{"formula": "In₄Se₃S₃", "sg": "I4₁md, No. 109", "xc": "DFT (r2SCAN)", "shear modulus G [GPa]": 17, "E [GPa]": 45}
{"formula": "GaNiSi", "sg": "F4̄3m, No. 216", "xc": "DFT (r2SCAN)", "D_calc [g/cm³]": 6.26, "formation energy with respect to competing phases [meV/atom]": 23, "cohesive energy of the solid [eV/atom]": 4.41, "total DOS at the Fermi energy [per eV per atom]": 0.30}
{"formula": "Zn₂₃N₁₆", "sg": "P1, No. 1", "xc": "DFT (r2SCAN)", "net magnetization [μ_B/atom]": 0.00}
{"formula": "MoTi₇N₈", "sg": "P4̄3m, No. 215", "xc": "DFT (r2SCAN)", "shear modulus G [GPa]": 180, "E [GPa]": 450}
{"formula": "Ga₂ZnS₄", "sg": "Fd3̄m, No. 227", "xc": "a hybrid's calculation of manganese's light (HSE06 ΔSCF on r²SCAN+U's structure, scaled to measurement)", "Mn²⁺ emission energy [eV]": 2.03}
{"formula": "ThMnSi", "sg": "Pnma", "xc": "DFT (r2SCAN)", "site magnetic moment (max.) [μ_B]": 3.54, "saturation magnetisation μ_0M_s [T]": 0.00, "magnitude of the spin polarisation P at the Fermi energy [%]": 0.00, "energy of the lowest non-ferromagnetic order relative to the ferromagnetic state [meV per magnetic atom]": -121}
{"formula": "VSbO₅", "sg": "Cc, No. 9", "xc": "r²SCAN+U", "average volume per atom [A^3/atom]": 10.9}
{"formula": "PbGe₂O₆", "sg": "P3̄1m, No. 162", "xc": "hybrid DFT (HSE06)", "theoretical E_g^dir [eV]": 1.85, "bandgap calculated with spin–orbit coupling (SOC) [eV]": 1.79}
{"formula": "Ca3AsN", "sg": "Pnma", "xc": "r²SCAN+rVV10", "E_f [eV/atom]": -1.33}
{"formula": "VRu3Ir3", "sg": "P63/m", "case": "(21-30) surface", "xc": "DFT (r2SCAN)", "vacuum work function [eV]": 4.92}
{"formula": "BiNi₁₁Zr₃₆N₁₂(001) slab", "sg": "Pm, No. 6", "case": "no spin", "xc": "DFT (r2SCAN)", "surface energy [J m-2]": 1.74}
{"formula": "MoW₂Lu", "sg": "P4/nmm, No. 129", "xc": "DFT (r2SCAN)", "net magnetization [μ_B/atom]": 0.00}